First-principles data

At the GGA-PBEsol level, Cu3Ti-type Cu₃Sn (biaxial ε_∥ = +2.4%, (001) plane) shows a volume per atom of 14.1 Å^3/atom. Measurements on unstrained Cu3Sn (Pmmn) find a volume of 14.05 Å³/atom (diffraction). At the Tersoff (force field) level, orthorhombic ordered Si₀.₅Ge₀.₅ [Pnma, #62] (+3% strain along [010], no Poisson relaxation) shows an E_strain of 9.508 meV atom⁻¹ and a tension-positive uniaxial stress of 4.735 GPa. At the GGA-PBE level, Zn2STe [R3m] (+0.75% uniaxial strain along [0001]) shows a mean transverse normal strain of -0.178 %. At the SevenNet-0 (machine-learned potential) level, PdNi3Ge4 [Pm] (+3% uniaxial strain along [010]) shows a volume per atom of 14.4 Å^3/atom. According to GGA-PBE, orthorhombic PbMgCdSn₂S₅ [Fmm2, #42] (ordered, space group I4mm, 0% unlike pairs) has a volume per atom of 23.6 Å^3/atom. According to GFN1-xTB (tight binding), rhombohedral GeC [R-3m, #166] (P = 6 GPa) (remark: doubtful: it relaxed to a cell whose proportions differ from the given one's by over 8%) has a conduction-band effective mass of 0.35 m_0. According to GGA-PBEsol, orthorhombic ordered Rb₀.₅K₀.₅AlH₄ [Cmmm, #65] has an E_f of -0.18 eV/atom. According to GGA-PBE, monoclinic yttrium aluminum oxide (YAl₃O₆) [C2/m, #12] (biaxial ε_∥ = -1.2%, (001) plane) has a conduction-band effective mass of 0.40 m_0. At the GGA-PBEsol level, orthorhombic tantalum niobium carbide (Ta₂NbC₃) [Immm, #71] (under uniaxial strain of -1.2% in the [100] direction) shows a theoretical E_g of 0.00 eV. According to LDA, cubic CuHg₃ intermetallic [Pm-3m, #221] has an E_f of 0.18 eV/atom. According to GGA-PBEsol, tetragonal ordered Hf₀.₅Zr₀.₅O₂ [I4₁/a, #88] has a structural energy difference relative to the Pmmn form of -0.22 meV atom⁻¹. According to RPBE, Zn2MnGe2 [Imm2] has a net magnetization of 0.72 μ_B/atom. At the r²SCAN level, tetragonal tantalum nitride (TaN) [I4₁md, #109] shows a lattice constant a of 2.901 Å, a c-axis length of 10.24 Å, a density of 15.02 g/cm³, an average nearest-neighbor distance ⟨d_NN⟩ of 2.215 Å, a shortest bond length from Ta to its first coordination sphere of 2.215 Å and a d_max from Ta to its first coordination shell of 2.254 Å. In the lab, TaN (phase not stated) shows a density of 13.8 g/cm³ (given as specific gravity). At the SevenNet-0 (machine-learned potential) level, Ga7N2P3As2 [Cm] shows a lowest ω_opt(Γ) (< 0 if imaginary) of 60.68 cm⁻¹. According to MS2, rhombohedral BAlAsBi [R3m, #160] has a conduction-band effective mass of 0.07 m_0. At the PET-OMat-S (machine-learned potential) level, LiMgPdSn-type CrFeCoGa shows a bulk modulus B of 125 GPa. At the MACE-MPA-0 (machine-learned potential) level, orthorhombic ordered Ta₀.₂₅Nb₀.₇₅O₂ [Pmmm, #47] ((001) in-plane biaxial strain of +1.5%, no out-of-plane cell relaxation) shows an E_strain of 8.317 meV atom⁻¹ and a ⟨σ_∥⟩ (tension positive) of 6.950 GPa. At the r²SCAN level, monoclinic ordered IrGe₀.₅Si₀.₅ [P2₁/m, #11] shows a density of electronic states g(E) within roughly 0.2 eV on either side of the Fermi level of 0.479 states/eV per atom. According to GGA-PBE, VW4Ge3Si7 [Cm] has a density of electronic states g(E) within roughly 0.4 eV on either side of the Fermi level of 0.245 states/eV per atom. According to revPBE, trigonal scandium aluminum nitride (ScAl₂N₃) [P3m1, #156] (cell parameters taken from GaAl₂N₃) has a theoretical E_g of 2.99 eV. At the GGA-PBEsol level, AlB2N2P [P3m1] shows an E_f of -0.72 eV/atom. At the GFN1-xTB (tight binding) level, zinc-blende InAs (biaxial ε_∥ = -4.5%, (001) plane) shows a volume per atom of 27.3 Å^3/atom. As measured, unstrained InAs (F-43m) has a volume of 27.79 Å³/atom (diffraction). At the PET-MAD-S 1.6+D3(BJ) (machine-learned potential) level, monoclinic In₅GaP₂Sb₄ [Cm, #8] shows a bulk modulus B of 51 GPa. According to rigid-ion Morse (force field), monoclinic GeSi₂O₆ [C2, #5] (biaxial ε_∥ = +1%, (010) plane) has a volume per atom of 14.0 Å^3/atom.